First-principles data

Q: What does PBE+U give for RbLiMnO3 in Cmcm?
A: The max. atomic spin moment m_s is 2.960 μB.

Q: What does GGA-PBE give for CuAlCr4S8 in F-43m (+0.5% biaxial strain in the (111) plane)?
A: The max. atomic spin moment m_s is 2.904 μB, the ΔE vs. the undeformed cell is 0.378 meV atom⁻¹ and the ⟨σ_∥⟩ (tension positive) is 0.845 GPa.
Experimentally, unstrained CuAlCr4S8 (F-43m) has an ordered moment of 2.2 μB (for Cr, 2 K, powder neutron diffraction).

Q: What does PBE+U give for rhodochrosite (manganous carbonate) (spins alternating (10-10) planes)?
A: The max. atomic spin moment m_s is 4.649 μB.
Experiment gives MnCO3 (calcite, R-3c) an ordered moment of 5 μB (for Mn).

Q: What does r²SCAN give for CsRb3Co2O5 in C2/c?
A: The max. atomic spin moment m_s is 2.810 μB.

Task: estimate the PBE+U result for EuFe₄Co₂Ge₆ in Cmcm, #63.
Answer: max. atomic spin moment m_s 6.700 μB

Task: estimate the LAK result for Mn2ZrTiO6 in R3 (+1.5% biaxial strain in the (0001) plane).
Answer: max. atomic spin moment m_s 4.445 μB

Task: estimate the PBEsol+U result for HfVO4 in P-4m2.
Answer: max. atomic spin moment m_s 1.051 μB

Q: What does r²SCAN give for RbMo₂NiO₇ in P2/c, #13?
A: The max. atomic spin moment m_s is 1.680 μB.

Q: What does GGA-PBE give for Sr2HfRuO6 in I4/m (+3.38% shear strain between [110] and [001])?
A: The max. atomic spin moment m_s is 1.401 μB.

Q: What does GGA-PBE give for LaCeBr6 in P-6 (+3% uniaxial strain along [0001], other dimensions held)?
A: The max. atomic spin moment m_s is 0.992 μB and the uniaxial stress (tension positive) is 1.374 GPa.

Task: estimate the HSE result for Ca2TiRuO6 in I4/m.
Answer: max. atomic spin moment m_s 1.177 μB

Q: What does PBE+U give for Li₃CrP₂O₈ in C2/m, #12?
A: The max. atomic spin moment m_s is 2.940 μB.

Q: What does PBE+U give for ZnNi₂O₄ in I4₁/a, #88?
A: The max. atomic spin moment m_s is 1.270 μB.

Task: estimate the PBE+U result for AgMnF₅ in Immm, #71.
Answer: max. atomic spin moment m_s 3.540 μB

Task: estimate the r²SCAN result for TlCrV₂O₈ in P2₁/m, #11.
Answer: max. atomic spin moment m_s 1.140 μB

Task: estimate the GGA-PBE result for CrNiAs8 in P-31c.
Answer: max. atomic spin moment m_s 2.050 μB